Calculated properties

formula, symmetry, case, theory, remark, result, expt.
Mo3TaSe7Te, P3m1, -, r2SCAN+D3(BJ), -, a-axis lattice constant 3.369 Å; lattice parameter c 26.13 Å, -
cubic Laves phase Cr2Nb, -, "substitutional Cu impurity at the Cr site (Cu_Cr), on 1 of 16 sublattice sites", LDA, "doubtful: the average over energy may be far from the value at the Fermi level itself, and can even change the other way", density of states N(E) averaged over approximately EF ± 0.4 eV 1.085 states/eV per atom, -
CoSc2SiGe (001) surface, C2/m, 8.3 Å slab, r2SCAN, -, mean NN distance 2.494 Å; distance between the top and bottom atomic planes of the slab 6.420 Å; min. internuclear distance 2.242 Å, -
MgPtIn, -, "(110) film, about 11 Å thick", PBEsol, -, a-axis lattice constant 4.451 Å; cell length b 6.295 Å; mean NN distance 2.678 Å; separation of the outermost nuclei along the surface normal 8.923 Å, -
Mo3Ta4, P6/mmm, -, HSE06, -, ΔHf -0.04 eV/atom, -
Ta2TiC3, P-3m1, "Cl substituting for C (site 4 of 4), 1 in 24", r2SCAN+SOC, -, density of states N(E) averaged over approximately EF ± 0.4 eV 0.236 states/eV per atom, -
InLuBa2O5, Cm, -, MGGAC, doubtful, mh* (harmonic average over directions) 3.980 m_e, -
CoMnP6, C2/m, "neutral P vacancy (V_P) (site 2 of 4), 32-atom host supercell", LDA, -, density of states N(E) averaged over approximately EF ± 0.4 eV 0.461 states/eV per atom; spin polarisation in the vicinity of the Fermi level -54.14 %; net spin magnetisation per cell 6.742 μ_B; highest spin magnetic moment among all atomic sites 2.270 μ_B, -
Ga2InB2As5, Cm, "neutral As vacancy (V_As) (site 1 of 5), 30-atom host supercell", LDA, "doubtful: the moment doesn't fit the electron count, so bands are partly filled on this k-mesh", calculated E_LUMO − E_HOMO 0.000 eV, -
Ir3Co, R-3m, "(11-20) surface, 8.0 Å film", PBEsol, -, total magnetic moment per atom 0.43 Bohr magnetons per atom, -
Ga7P3AsSb3, Cm, -, r2SCAN, -, a-axis lattice constant 7.079 Å; cell length b 4.087 Å; lattice parameter c 23.52 Å, -
NiMg2Si, P63/mmc, -, r2SCAN, -, volume per atom 15.6 Å³/atom, -
AgPd2Sr2 (100) surface, P4/mbm, 14.8 Å slab, r2SCAN+SOC, -, electron work function 2.32 eV, -
In2Sb4Se4Te5, Cm, "2D sheet, 1-layer", r2SCAN+D3(BJ), -, ionization potential (IP) 5.31 eV, -
NiTiSi2 (100) surface, P4/nmm, 10.7 Å slab, PBEsol, -, electron work function 4.52 eV, -
CsIO3, Pmn21, -, evGW0@r2SCAN, -, calculated VBM–CBM gap 5.30 eV, CsIO3 (R3m): band gap = 4.2 eV (powder)